Calculated properties

Within DFT (PBEsol), K2Au3 in Immm is found to have a V/N of 26.2 Å³/atom. As measured, K2Au3 (Immm) has a volume of 27.04 Å³/atom (diffraction).
A 2D sheet of ZrNBr (in-plane strain: +2%, biaxial) was studied in optB88-vdW, where its lowest q = 0 optical phonon frequency ν_opt (minus sign if imaginary) equals 43.81 1/cm.
Within PBE+D3(BJ), TaAs2 in I4/mmm (keeping the WAs2 lattice) is found to have an average nearest-neighbor distance ⟨dNN⟩ of 2.697 Å and a ⟨d⟩ from the Ta site to its 8 NNs of 2.697 Å.
Within DFT (PBEsol), a sheet of MoSe2 (on the lattice of MoS2) is found to have an average nearest-neighbor distance ⟨dNN⟩ of 2.495 Å, a vertical distance between the top and bottom atoms of 3.430 Å and a ⟨d⟩ from the Se site to its 3 NNs of 2.495 Å.
Ti3Pt in Pm-3n was studied in DFT (PBE), where its V/N equals 16.0 Å³/atom. Measurements on it find a volume of 15.91 Å³/atom (diffraction).
Within PET-OMAD-S (machine-learned potential), YF3 in Pnma (+4.5% (001) biaxial strain, out-of-plane dimension fixed) (remark: doubtful: it relaxed to a cell whose proportions differ from the given one's by over 8%) is found to have a strain energy per atom of 41.27 meV/atom and an average in-plane stress (σxx + σyy)/2 (tensile > 0) of 11.03 GPa.
Within r2SCAN meta-GGA, Mn3VGeO7 in P63 is found to have a calculated lowest unoccupied minus highest occupied band energy on the Brillouin-zone sampling grid (can exceed the band gap, 0 if smaller than 0.1 eV) of 0.53 eV.
InGa3Al2N6 in P3m1 (biaxial ε∥ = -2.4%, (0001) plane) was studied in PET-MAD-S 1.6 (machine-learned potential), where its V/N equals 11.3 Å³/atom.
Within r2SCAN meta-GGA, In2CrF4 in I4/mmm (remark: doubtful) is found to have a highest spin magnetic moment among all atomic sites of 2.861 μ_B.
ordered Zr0.5Ti0.5Si in Cmmm was studied in BLYP (remark: doubtful: it relaxed to a cell whose proportions differ from the given one's by over 8%), where its V/N equals 17.8 Å³/atom.
Within DFT-LDA, SnSSe in P-3m1 is found to have an elastic stiffness coefficient c33 of 32.82 GPa and an elastic stiffness coefficient c44 of 12.71 GPa.
Ta4CN in P31m was studied in PBE+rVV10L, where its N(E) within ~0.4 eV of EF equals 0.330 states/eV per atom.
Within r2SCAN+D3(BJ)-ATM, rutile SnO2 in P42/mnm (remark: without LO-TO splitting) is found to have a highest-frequency Γ mode without LO–TO splitting of 770 1/cm. As measured, it has a highest zone-centre phonon of 782 cm⁻¹ (rutile, single crystal, B2g).
Within PBE0@PBE, Ba3WO6 in R-3 (+1.6% biaxial strain in the (0001) plane, other dimensions held) is found to have a calculated energy band gap of 5.37 eV.
Within DFT (PBE), Ba3ZrTi2O9 in Cmmm (+1.6% strain applied along the [100] axis) is found to have a longest center-to-vertex distance in the O coordination polyhedron of 2.139 Å and a mean lateral strain ε_lat of -0.352 %.
A 2D sheet of GeSe was studied in optB88-vdW (remark: doubtful: it relaxed to a cell whose proportions differ from the given one's by over 8%), where its valence band maximum below the vacuum level equals 5.07 eV.
Sc2InGaS6 in Cm (+2% (001) biaxial strain, out-of-plane dimension fixed) was studied in DFT (PBEsol), where its effective mass of electrons equals 0.84 m₀.
Rh was studied in r2SCAN meta-GGA, where its V/N equals 13.9 Å³/atom. Experimentally, it has a volume of 13.75 Å³/atom (diffraction).
Within DFT (PBE), In4AlSb2As3 in R3m is found to have a crystal density of 5.105 g/cm3, an average nearest-neighbor distance ⟨dNN⟩ of 2.659 Å, an a of 4.446 Å, a unit cell dimension c of 54.41 Å and a ⟨d⟩ from the Sb site to its 4 NNs of 2.783 Å.
Within DFT-LDA, InAl3C3 in P-6m2 (-1% strain applied along the [0001] axis) is found to have a V/N of 13.1 Å³/atom.
Within DFT (PBEsol), AgCu5Al2 in R-3m is found to have an enthalpy of formation of -0.13 eV per atom.
Within SevenNet-l3i5 (machine-learned potential), TiTaCoAl5 in P4/mmm (remark: without LO-TO splitting) is found to have a highest-frequency Γ mode without LO–TO splitting of 352 1/cm.
Within revPBE+D3(BJ), Al3As2Sb in P3m1 is found to have a compression modulus of 69 GPa.
Cu2NiSn in Amm2 (+0.75% strain applied along the [100] axis) was studied in PET-OMAD-S (machine-learned potential), where its strain energy per atom equals 0.358 meV/atom and its uniaxial stress (+ tensile, − compressive) equals 1.133 GPa.